First-principles data

Compound	Symmetry	Case	measured	Theory	Remark	Result
Ca$_{2}$NbNi$_{3}$As$_{4}$	#21	lanthanum atom occupying a calcium lattice site, 1 in 6	-	OFR2	-	density of states within about 0.4 eV of the Fermi level 0.503 states/eV per atom
BaAg2GaGe	P4/nmm	(100) surface, 4.5 Å film	-	hybrid DFT (HSE06)	doubtful: it includes the strain energy of another functional's geometry	surface energy 0.68 J/m2
Sn$_{2}$Mo$_{2}$S$_{5}$Se$_{3}$	#8	2D form, 1 layer	-	r2SCAN+D3(BJ)-ATM	doubtful	ionization energy 5.62 eV
BaPd$_{4}$Bi$_{2}$	#136	-	-	hybrid DFT (HSE06)	-	density of states within about 0.4 eV of the Fermi level 0.415 states/eV per atom
Cu$_{8}$GaAl$_{2}$	#2	-	-	DFT (r2SCAN)	-	lattice constant a 3.718 Å; lattice constant b 5.837 Å; lattice constant c 6.742 Å; density 7.827 g/cm³; mean distance to the nearest neighbour 2.525 Å; shortest distance between two atoms 2.503 Å
W$_{4}$S$_{4}$Te$_{3}$Se	#8	-	-	rev-vdW-DF2	-	energy of mixing from WSSe and WSTe in the P-6m2 structure 1.405 meV/atom
CaMnNiP2	I-4m2	neutral vacancy on the Mn sublattice, 25-atom supercell, elemental reference states	-	PET-OMat-S (machine-learned potential)	-	defect formation energy 0.77 eV
Cs2NaFeCl6 double perovskite	Fm-3m	-	volume = 27.64 Å³/atom (300 K, diffraction)	hybrid DFT (HSE06)	-	volume 28.5 Å³/atom